Calculated properties

Within optB88-vdW, Ta5Ge3 (I4/mcm) is found to have a cell volume per atom of 16.7 A^3/atom.
Within r2SCAN-L, 2H-tungsten diselenide is found to have a ΔEf of -0.58 eV atom⁻¹. When it is measured, the formation enthalpy is -190.2 kJ/mol (298.15 K, third-law evaluation of vapour pressures at 1173-1423 K, uncertainty 10 kJ/mol, Knudsen effusion).
delta-molybdenum mononitride (P6_3mc) was studied in r2SCAN+rVV10, where its cohesive energy (Ec) equals 5.99 eV atom⁻¹.
Within MS2, lead hafnate (Pbam) is found to have an a-axis lattice constant of 5.839 Å, a cell length b of 11.692 Å and a lattice parameter c of 8.155 Å. Measurements on PbHfO3 (Pbam) find a = 5.84, b = 11.7, c = 8.19 Å (single crystal, 295 K, single-crystal X-ray diffraction, on the paper's own axes).
barium sulfate (Pnma) was studied in HSE06+D3, where its ΔEf equals -2.46 eV atom⁻¹. In experiments on it, the formation enthalpy is -1473 kJ/mol (barite, 298 K).
Within BEEF-vdW, rhodium silicide (P2_1/c) is found to have a cell volume per atom of 13.5 A^3/atom. Experiment gives it a volume of 13.04 Å³/atom (diffraction).
defect chalcopyrite mercury gallium selenide (I-4) was studied in AM05, where its cell volume per atom equals 25.9 A^3/atom.
pyrite-type SiAs2 (Pa-3) was studied in rev-vdW-DF2, where its ΔEf equals 0.04 eV atom⁻¹. Experimentally, SiAs2 (Pbam) has a formation enthalpy of -11.1 kJ/mol (298 K, direct synthesis drop calorimetry).
monoclinic lanthanum phosphate was studied in DFT (LDA) (remark: of the electrons alone, at long wavelengths), where its refractive index equals 1.91 and its refractive index anisotropy (Δn) equals 0.0588. As measured, it has a refractive index of 1.785 (monazite, at 589 nm, least principal value).
Within RPBE, cyanospinel potassium tetracyanocadmate is found to have a C33 of 17.7 GPa, a C44 of 3.3 GPa and a C66 of 3.3 GPa.
Within hybrid DFT (HSE06), titanium tin carbide MAX phase (P6_3/mmc) is found to have a shear modulus of a randomly oriented polycrystal of 103 GPa, an isotropic Young's modulus of 251 GPa, an isotropic Poisson ratio ν of 0.218, a C11 of 291 GPa, a C12 of 93.6 GPa and a C13 of 69.8 GPa. Experiment gives it a shear modulus of 83.9 GPa, a Young's modulus of 207.4 GPa and a Poisson's ratio of 0.24.
Within DFT (r2SCAN), T′-Nd2CuO4 (I4/mmm) is found to have a ΔEf of -2.84 eV atom⁻¹.
chromium tetraphosphide (C2/c) was studied in HSEsol, where its Debye temperature TD equals 613 K.
Within DFT (PBEsol), BaSn2S5 (Pccn) is found to have a cell volume per atom of 24.9 A^3/atom. When it is measured, the volume is 25.21 Å³/atom (293 K, diffraction).
indium(I) bromide (Cmcm) was studied in revTPSS, where its a-axis lattice constant equals 4.478 Å, its cell length b equals 12.086 Å and its lattice parameter c equals 4.593 Å. As measured, it has a = 4.46, b = 12.39, c = 4.73 Å (diffraction, on the paper's own axes).
Within vdW-DF2, zinc-blende cadmium selenide (F-43m) is found to have an a-axis lattice constant of 6.363 Å. Experiment gives it a = 6.077 Å (zinc blende).